DFT results

Compound	Symmetry	Case	Theory	Theoretical energy band gap [eV]	lab value
orthorhombic inverse perovskite Ca3SiO	Pnma	+1% biaxial (010) strain at constant perpendicular cell length	HSE06	0.6	unstrained Ca3SiO (Pnma): band gap = 0.87 eV (powder, diffuse reflectance)